Simulation summary

Task: estimate the DFT-LDA result for CaSnH₄ (space group P-6m2).
Answer: density 4.431 g/cm³, mean distance to the nearest neighbour 2.269 Å, lattice constant a 3.777 Å, lattice constant c 4.940 Å and mean distance from the Sn site to its 3 nearest neighbours 2.180 Å

Q: What does PET-MAD-S 1.6 (machine-learned potential) give for CdZn₃Se₄ (space group P-43m)?
A: The bulk modulus is 57 GPa.

In experiments on SiC (3-layer polytype, F-43m), the highest zone-centre phonon is 795 cm⁻¹ (Raman).
Task: estimate the GGA-PBE result for 6H-silicon carbide (space group P6₃mc) (relaxed from P63mc polymorph 2) (remark: without LO-TO splitting).
Answer: highest zone-center phonon 919 cm⁻¹

Task: estimate the GGA-PBE result for Al₂MoO₆ (space group P4₂/mnm).
Answer: elastic Debye temperature 795.9 K

Experiment gives PtFe (P4/mmm) a saturation moment per atom of 1.7 μB (magnetization).
Task: estimate the GGA-PBEsol result for PtFe (space group R-3m).
Answer: magnetic moment 1.56 μB per atom

Q: What does r²SCAN give for GeBi₂Se₂Te₂ (space group R3m) (remark: doubtful: it includes the strain energy of another functional's geometry)?
A: The formation energy is -0.25 eV per atom.

Q: What does GGA-PBEsol give for La₂Mn₂O₇ (space group Fd-3m)?
A: The bulk modulus is 189 GPa.

Task: estimate the MACE-MPA-0 (machine-learned potential) result for IrRuSi2 (space group Pmn21).
Answer: shear modulus (Hill average) 121.2 GPa, Young's modulus (Hill average) 309.0 GPa, Poisson's ratio (Hill average) 0.275, longitudinal speed of sound in a polycrystal 6.140 km/s, transverse speed of sound in a polycrystal 3.420 km/s and elastic Debye temperature 470.4 K

Task: estimate the GGA-PBE result for a two-dimensional (2D) nanosheet of YCBr.
Answer: density of states within about 0.2 eV of the Fermi level 0.282 states/eV per atom

Measurements on SnS2 (P-3m1) find an electronic permittivity of 5.7 (along c, infrared reflectivity).
Q: What does PBE+D3(BJ) give for 2H-tin disulfide?
A: The lowest optical phonon at the zone centre (negative if imaginary) is 201.3 cm⁻¹ and the mean electronic relative permittivity is 8.116.

Task: estimate the WC result for La₂AuCoSb₄ (space group P-4m2) (remark: doubtful: it includes the strain energy of another functional's geometry).
Answer: formation energy -0.61 eV per atom

Q: What does SCAN give for Ta₃NbS₁₀ (space group Cm) (remark: doubtful: it includes the strain energy of another functional's geometry)?
A: The formation energy is -0.70 eV per atom.

Task: estimate the PET-OMat-S (machine-learned potential) result for a two-dimensional (2D) nanosheet of CoCrS₂Br₂ (biaxial strain ε_∥ = -0.8%).
Answer: energy relative to the unstrained cell 1.092 meV/atom and mean in-plane stress, positive in tension -0.830 N/m

Q: What does GGA-PBEsol give for Cu3Au-type NiPt₃ (remark: doubtful)?
A: The magnetic moment is 0.32 μB per atom.

Task: estimate the r²SCAN result for ZrV₅CN₅ (space group P3m1) (+1% biaxial strain parallel to (0001)).
Answer: calculated band gap 0.00 eV

Task: estimate the GGA-PBEsol result for Cr2O3 (space group R-3c) (+1% biaxial strain in the (11-20) plane) (remark: doubtful: the result may have an error that comes from the set-up or the analysis).
Answer: electron effective mass 1.94 electron masses

Q: What does r²SCAN give for Mn₂NiO₃ (space group P-3m1)?
A: The largest spin moment on one atom is 4.136 μB.

Q: What does MACE-MPA-0 (machine-learned potential) give for HfTiSiGe (space group Pm) (-3% biaxial strain parallel to (001))?
A: The energy relative to the unstrained cell is 24.32 meV/atom and the mean in-plane stress, positive in tension is -7.817 GPa.

Task: estimate the GFN1-xTB (tight binding) result for GeSi₉ (space group R3m).
Answer: hole mass (harmonic mean over directions) 0.288 m_e

Q: What does HSE give for MnSnS₃ (space group R3)?
A: The largest spin moment on one atom is 4.392 μB.

Q: What does GGA-PBE give for Rh₅Ni₃ (space group Cmm2)?
A: The magnetic moment is 0.25 μB per atom.

Task: estimate the GGA-PBEsol result for NaScO₂ (space group I4₁/amd).
Answer: density 3.690 g/cm³, mean distance to the nearest neighbour 2.115 Å, lattice constant a 4.387 Å, lattice constant c 9.348 Å and mean distance from the Na site to its 4 nearest neighbours 2.208 Å

Task: estimate the GGA-PBE result for WMo₇N₈ (space group Cm) (6 GPa).
Answer: volume 9.9 Å³ per atom

When Cu2O (Pn-3m) is measured, the melting point is 1232 °C, or 1505 K.
Q: What does GGA-PBEsol give for cuprite (cuprous oxide)?
A: The melting point is 1105 K.

Task: estimate the GGA-PBE result for CaCo₄Ga₈ (space group I4/mmm).
Answer: lattice constant a 8.538 Å and lattice constant c 5.202 Å

In the lab, Li (Im-3m) shows a shear modulus of 4 GPa (298 K, Hill average of elastic constants measured by nanoindentation) and a Young's modulus of 11.47 GPa.
Q: What does PET-OMAD-S (machine-learned potential) give for Li (space group Fm-3m)?
A: The shear modulus (Hill average) is 6.42 GPa, the Young's modulus (Hill average) is 16.61 GPa, the elastic constant C11 is 17.18 GPa, the elastic constant C12 is 11.55 GPa and the elastic constant C44 is 11.04 GPa.

Task: estimate the GGA-PBEsol result for a two-dimensional (2D) nanosheet of SbNbC₂.
Answer: mean in-plane Young's modulus of the sheet 132.4 N/m

Task: estimate the GGA-PBEsol result for AgAuRe2O8 (space group I-4).
Answer: electron effective mass 0.78 electron masses

Task: estimate the GGA-PBE result for CsCl-type AgLi (space group Pm-3m).
Answer: density of states within about 0.2 eV of the Fermi level 0.295 states/eV per atom, mean Fermi velocity 10.09 10⁵ m/s, Drude plasma energy (mean over directions) 7.365 eV and resistivity times mean free path, ρλ (mean over directions) 10.12 10⁻¹⁶ Ω m²

Task: estimate the GGA-PBEsol result for theta-tantalum nitride (+1% biaxial (0001) strain at constant perpendicular cell length) (remark: without LO-TO splitting).
Answer: highest zone-center phonon 536 cm⁻¹

Task: estimate the DFT-LDA result for hexagonal Mg₂Ni (20 GPa).
Answer: density of states within about 0.4 eV of the Fermi level 0.419 states/eV per atom

Task: estimate the GGA-PBEsol result for Hf₄Ti₃N₇ (space group R-3m) (+1.5% uniaxial deformation along [0001]).
Answer: volume 10.6 Å³ per atom